DFT results

With mBJ, we obtain for gold(III) phosphate (AuPO4) [I-4] a conduction-band effective mass of 3.11 m_e. Calculations on Ga2 O11 Si4 [P-1] with HSE06+D3(BJ) yield a formation energy of -2.59 eV/atom. Calculations on beta-Ga2O3 [C2/m] (+1% biaxial strain in the (001) plane) with r2SCAN meta-GGA (remark: without LO-TO splitting) yield a top zone-centre optical mode of 755 1/cm. As measured, unstrained Ga2O3 (monoclinic beta, C2/m) has a highest zone-centre phonon of 766.7 cm⁻¹ (single crystal, 300 K, Raman scattering). Calculations on Ag1 Ga2 Na1 S4 [I-42m] with PBE0 yield a computed smallest direct gap of 3.099 eV. Calculations on Ag1 Cs1 I2 [P4/nmm] with MS0 yield an average volume per atom of 43.5 Å³ per atom. With evGW@r2SCAN, we obtain for Ge1 O8 Sn3 [Pmmm] (fixed HfSn3O8 cell) a computed electronic band gap of 2.23 eV. With DFT-LDA, we obtain for Mg1 O4 Sr3 [Cmmm] an average high-frequency dielectric constant of 3.910 and a long-wavelength index of refraction (isotropic average) of 1.978. Calculations on beta-tin [I41/amd] (uniaxial strain ε = +1% along [100]) with MS-B86bl yield an average volume per atom of 27.3 Å³ per atom. When unstrained Sn (I41/amd) is measured, the volume is 27.06 Å³/atom (298 K, diffraction).